DFT results

Task: estimate the HSE06 result for GaFeMgO4 [Imma].
Answer: size of the largest magnetic moment inside any iron atomic sphere 4.07 Bohr magnetons and size of the largest magnetic moment inside any oxygen atomic sphere 0.19 Bohr magnetons

Task: estimate the HSE06 result for VNiNa2F7 [Imma].
Answer: size of the largest magnetic moment inside any nickel atomic sphere 1.75 Bohr magnetons and size of the largest magnetic moment inside any vanadium atomic sphere 1.54 Bohr magnetons

Q: What does HSE06 give for LiNiAmF6 [P-31c]?
A: The size of the largest magnetic moment inside any americium atomic sphere is 5.42 Bohr magnetons and the size of the largest magnetic moment inside any nickel atomic sphere is 1.76 Bohr magnetons.

Q: What does HSE06 give for Rb2CrBr4Cl2 [Cmme]?
A: The size of the largest magnetic moment inside any chromium atomic sphere is 2.78 Bohr magnetons and the size of the largest magnetic moment inside any bromine atomic sphere is 0.24 Bohr magnetons.

Q: What does HSE06 give for Fe2YBaO5 [Pmma]?
A: The size of the largest magnetic moment inside any iron atomic sphere is 3.79 Bohr magnetons and the size of the largest magnetic moment inside any oxygen atomic sphere is 0.14 Bohr magnetons.

Task: estimate the HSE06 result for MoMgLiF6 [P-31c].
Answer: size of the largest magnetic moment inside any molybdenum atomic sphere 1.76 Bohr magnetons

Task: estimate the HSE06 result for FrCuScF6 [Imma].
Answer: size of the largest magnetic moment inside any copper atomic sphere 0.83 Bohr magnetons

Task: estimate the HSE06 result for V3YRa2O8 [Cmmm].
Answer: size of the largest magnetic moment inside any vanadium atomic sphere 1.49 Bohr magnetons

Task: estimate the HSE06 result for AuMnF6 [C2/c].
Answer: size of the largest magnetic moment inside any manganese atomic sphere 2.56 Bohr magnetons and size of the largest magnetic moment inside any gold atomic sphere 0.60 Bohr magnetons

Task: estimate the HSE06 result for Cd2CuF8 [C2/m].
Answer: size of the largest magnetic moment inside any copper atomic sphere 0.66 Bohr magnetons and size of the largest magnetic moment inside any fluorine atomic sphere 0.11 Bohr magnetons

Q: What does HSE06 give for Pb2K3Cl8 [P-1]?
A: The size of the largest magnetic moment inside any lead atomic sphere is 0.20 Bohr magnetons and the size of the largest magnetic moment inside any chlorine atomic sphere is 0.13 Bohr magnetons.

Q: What does HSE06 give for Ni2BaRb3F9 [P-3m1]?
A: The size of the largest magnetic moment inside any nickel atomic sphere is 1.75 Bohr magnetons.

Q: What does HSE06 give for BaRhS2O8 [P-1]?
A: The size of the largest magnetic moment inside any rhodium atomic sphere is 0.70 Bohr magnetons.

In experiments on CoBaO3 (hexagonal, chains of face-sharing CoO6 octahedra, P63/mmc), the ordered moment is 0.53 μB (for Co, neutron powder diffraction).
Task: estimate the HSE06 result for CoBaO3 [Cmcm].
Answer: size of the largest magnetic moment inside any cobalt atomic sphere 2.07 Bohr magnetons and size of the largest magnetic moment inside any oxygen atomic sphere 0.47 Bohr magnetons

Task: estimate the HSE06 result for Ir2O5 [C2/c].
Answer: size of the largest magnetic moment inside any oxygen atomic sphere 0.41 Bohr magnetons and size of the largest magnetic moment inside any iridium atomic sphere 0.29 Bohr magnetons

Task: estimate the HSE06 result for CsScVF6 [Imma].
Answer: size of the largest magnetic moment inside any vanadium atomic sphere 2.26 Bohr magnetons